Computed values

[DD-r2SCANH] triclinic CuBiW₂O₈ [#1], +0.5% biaxial strain in the (001) plane: calculated Eg^dir = 2.558 eV [measured: unstrained CuBiW2O8 (P1): smallest direct gap = 1.95 eV (powder, optical absorption)]
[TM] dehydroxylated pyrophyllite (Al₂Si₄O₁₁), +2.25% biaxial strain in the (001) plane, other dimensions held: calculated Eg^dir = 4.111 eV
[DD-r2SCANH] orthorhombic KZrF₅ [#71], -1.5% biaxial strain in the (001) plane: calculated Eg^dir = 12.78 eV
[r2SCANh] orthorhombic ordered In₀.₆Al₀.₄P₀.₆As₀.₄ [#44], -1% biaxial strain in the (001) plane: calculated Eg^dir = 1.769 eV
[r2SCAN0] monoclinic ordered SrGaAlTe₀.₅S₃.₅ [#8], +1.2% uniaxial strain along [100]: calculated Eg^dir = 4.709 eV
[HSE06] orthorhombic perovskite YInO₃, +1.5% biaxial strain in the (001) plane: calculated Eg^dir = 4.174 eV, strain energy Es = 4.856 meV atom⁻¹, average in-plane stress (tensile positive) = 3.953 GPa
[HSE06] cubic CuBC₄N₄ [#215]: calculated Eg^dir = 4.987 eV
[r2SCAN-L] As2Se3 [P-3m1]: calculated Eg^dir = 0.625 eV [measured: As2Se3 (phase not stated): smallest direct gap = 2.2 eV (single crystal, optical absorption and photoconduction)]
[HSE06] Ca3N2 [P63/mmc]: calculated Eg^dir = 2.293 eV [measured: Ca3N2 (α, anti-bixbyite, Ia-3): band gap = 1.55 eV]
[evGW@r2SCAN] rutile SnO₂: calculated Eg^dir = 3.653 eV [measured: band gap = 3.7 eV (n-type)]
[DSH] orthorhombic AuC₂N₃ [#63]: calculated Eg^dir = 4.850 eV
[r2SCAN+SOC] Ag2InScSe3S [P1]: calculated Eg^dir = 1.721 eV
[evGW0@r2SCAN] kawazulite (Bi₂Te₂Se), +5.4% shear strain between [11-20] and [1-100]: calculated Eg^dir = 0.557 eV [measured: unstrained Bi2Te2Se (kawazulite, rhombohedral tetradymite-type, R-3m): band gap = 0.28 eV (295 K, infrared transmission)]
[HSE06] tetragonal SrMgHgN₂ [#107]: calculated Eg^dir = 1.590 eV, harmonic average of the effective mass of holes over crystal directions = 0.598 m_e
[PBEsol] BeO [F-43m]: calculated Eg^dir = 7.417 eV [measured: BeO (P63mc): band gap = 10.6 eV]
[PBEsol] tetragonal CsNaOsO₄ [#82], -1.5% biaxial strain in the (100) plane: calculated Eg^dir = 1.302 eV